| Compound | Space group | Case | Theory | Remark | Result | observed |
|---|---|---|---|---|---|---|
| C18H16N2O4 | P-1 | - | HSE06+D3 | - | calculated smallest direct gap 3.653 eV; hole mass (harmonic mean over directions) 3.663 m_e | - |
| CaSiN2 | P4/nmm | - | PBEsol | - | volume 11.4 Å³/atom | CaSiN2 (Pbca): volume = 12.11 Å³/atom (150 K, diffraction) |
| Ni$_3$ZnO$_7$ | R-3 | +2% biaxial strain in the (0001) plane | PBEsol | - | volume 10.2 Å³/atom | - |
| CdZn2HgSe3Te | Cc | - | HSE06 | - | formation energy -0.62 eV/atom | - |
| HfO$_2$ | Pbcn | +1.5% uniaxial strain along [001] | r²SCAN | - | calculated band gap 5.20 eV | unstrained HfO2 (P21/c): band gap = 5.9 eV |
| FeCo$_3$ | P-6m2 | - | RPA@PBEsol | doubtful: it includes the strain energy of another functional's geometry | formation energy 0.06 eV/atom | - |
| Au$_2$NiSn | R3m | - | PET-MAD-S 1.6 (machine-learned potential) | - | volume 18.5 Å³/atom | - |
| Rb2N2F | C2/m | - | r²SCAN | - | mean distance from the Rb site to its 8 nearest neighbours 2.975 Å | - |
| CuCrCl3Br | P1 | - | PET-OMat-S (machine-learned potential) | not the ground state | elastic Debye temperature 120.5 K | - |
| FeIr$_4$In$_3$ | P4/mmm | +2.4% biaxial strain in the (001) plane | PBEsol | - | strain normal to the (001) plane -3.718 % | - |
| TiFeO$_3$ | R-3c | - | r²SCAN | not the ground state | density of states within about 0.2 eV of the Fermi level 0.064 states/eV per atom; spin polarisation near the Fermi level -96.08 %; largest spin moment on one atom 3.735 μB | TiFeO3 (R-3): ordered moment = 4 μB (for Fe, approximate, neutron diffraction) |
| N2S3O | Cc | - | rev-vdW-DF2 | - | calculated smallest direct gap 2.227 eV | - |
| Ca$_2$RhAlO$_6$ | C2/m | - | SevenNet-0 (machine-learned potential) | - | volume 11.1 Å³/atom | - |
| L12 Fe3Ga | Pm-3m | -1.5% uniaxial strain along [111] | r²SCAN+rVV10 | - | magnetic moment 1.80 μB/atom | - |
| L12 NbRu$_3$ | - | -2.4% uniaxial strain along [110] | r²SCAN | doubtful | energy relative to the unstrained cell 9.449 meV/atom | - |
| Sc$_4$RuPd$_2$Zn | R-3m | - | mBEEF | - | formation energy -0.79 eV/atom | - |
| cubic perovskite BaPbO$_3$ | - | - | LAK | - | density of states within about 0.2 eV of the Fermi level 0.442 states/eV per atom | - |
| SiS | Cmc2$_1$ | +1.5% uniaxial strain along [100] | LDA | - | volume 20.8 Å³/atom | - |
| Mn$_5$Pd | P-62m | - | OFR2 | - | formation energy 0.15 eV/atom | - |
| Pb$_2$MgSnS$_4$ | Pmm2 | - | HSE06 | - | calculated band gap 0.00 eV | - |
| HgZn$_2$S$_2$Se | R3m | - | r²SCAN | - | hole mass (harmonic mean over directions) 0.252 m_e | - |
| Pb$_2$SnSi$_3$C$_6$ | P1 | - | SevenNet-l3i5 (machine-learned potential) | - | bulk modulus 104 GPa | - |
| Li$_7$TaO$_6$ | R3 | - | HSE06+BSE | - | median energy of the optical transitions 8.675 eV | - |
| CoRh | Pnma | - | PBEsol | - | lowest optical phonon at the zone centre (negative if imaginary) 126.2 cm⁻¹ | - |